Calculated properties

With r²SCAN+rVV10, we obtain for Ba3BiO3Br3 (space group Pnma) a magnetic moment per atom of 0.00 μ_B/atom. Calculations on Li2NiPtO4 (space group Imma) with r²SCAN+U yield a magnetic moment per atom of 0.00 μ_B/atom. With PBE+U, we obtain for ferric fluoride (space group R32, no. 155) an average volume per atom of 15.3 Å3/atom. As measured, FeF3 (R-3c) has a volume of 12.98 Å³/atom (diffraction). With PBE, we obtain for RbBa2IO6 (space group P21/m) an E$_{form}$ of -1.71 eV atom⁻¹. With r2SCAN, we obtain for Ge$_{3}$O$_{4}$F$_{4}$ (space group P2/m, no. 10) an average volume per atom of 10.6 Å3/atom. With r2SCAN, we obtain for Li$_{5}$CuSbAs (space group Pmma, no. 51) an average volume per atom of 17.1 Å3/atom. Calculations on SrMg$_{2}$Mo$_{3}$O$_{12}$ (space group R$\bar{3}$c, no. 167) with r²SCAN+U yield a mass per unit volume of 3.39 g/cm^3. With r²SCAN+U, we obtain for Cu$_{6}$CrO$_{8}$ (space group Fm$\bar{3}$m, no. 225) a maximum on-site magnetic moment of 2.23 μ_B, a magnetic polarization J of 0.13 T and a FM stabilisation energy against the most favourable competing order of 4 meV per magnetic atom. With r²SCAN+U, we obtain for Sr$_{2}$Co$_{2}$O$_{5}$ (space group Pm, no. 6) a maximum on-site magnetic moment of 2.92 μ_B, a magnetic polarization J of 0.00 T, an absolute value of the spin polarization at E$_{F}$ of 76 % and a FM stabilisation energy against the most favourable competing order of -38 meV per magnetic atom. As measured, SrCoO2.5 (Ima2) has an ordered moment of 3.12 μB (for Co, give or take 0.13, the larger of two, on the octahedral site, at 10 K, by neutron diffraction, on a powder). With r2SCAN, we obtain for Cu2GaAlSe4 (space group Pc) a mass per unit volume of 5.16 g/cm^3, an E$_{compound}$ − E$_{competing}$ phases of 1 meV atom⁻¹ and an E$_{coh}$ of 3.70 eV atom⁻¹. With HSE06, we obtain for SrGa$_{2}$As$_{2}$ (space group P2/m, no. 10) a calculated min. direct gap of 0.82 eV. With r2SCAN, we obtain for Ag$_{2}$PdCl$_{5}$ (space group P$\bar{1}$, no. 2) an E$_{form}$ of -0.63 eV atom⁻¹. With r2SCAN, we obtain for Sr$_{3}$La$_{2}$Al$_{2}$O$_{8}$(O$_{2}$) (space group I4/mmm, no. 139) a calculated band gap of 3.22 eV. Calculations on germanium disulphide (space group I$\bar{4}$2d, no. 122) with PBE yield an E$_{form}$ of -0.32 eV atom⁻¹. In experiments on GeS2 (P21/c), the formation enthalpy is -125 kJ/mol (at 298 K, by fluorine bomb calorimetry). Calculations on Fe$_{7}$NiN$_{2}$ (space group C2/m, no. 12) with r2SCAN yield an average volume per atom of 10.7 Å3/atom. With HSE06, we obtain for Li6TlNbO6 (space group R-3m) a calculated min. direct gap of 4.73 eV. Calculations on RbCuCd3S4 (space group I-4m2) with r2SCAN yield an E$_{form}$ of -0.65 eV atom⁻¹. With PBE, we obtain for silicon(IV) oxide (space group I$\bar{4}$3m, no. 217) an average volume per atom of 19.4 Å3/atom. Experimentally, SiO2 (P3121) has a volume of 12.58 Å³/atom (diffraction). With r2SCAN, we obtain for TlNi2SbTe2 (space group P63/mmc) (no spin) a shear modulus of elasticity of 15 GPa and an elastic modulus of 40 GPa. Calculations on Mg$_{2}$TaPt$_{3}$ (space group P4/mmm, no. 123) with r2SCAN yield an average volume per atom of 15.7 Å3/atom. Calculations on CaY$_{3}$H$_{5}$ (space group P4/nmm, no. 129) (spin-restricted) with PBE yield an E$_{form}$ of -0.57 eV atom⁻¹. With HSE06, we obtain for AgSc$_{2}$S$_{3}$Cl (space group P3m1, no. 156) a calculated band gap of 0.51 eV. Calculations on Ba$_{2}$SmWO$_{6}$ (space group Fm$\bar{3}$m, no. 225) with PBE yield an E$_{form}$ of -2.79 eV atom⁻¹. Calculations on montebrasite (LiAl(PO$_{4}$)(OH)) with r2SCAN yield a calculated min. direct gap of 6.79 eV.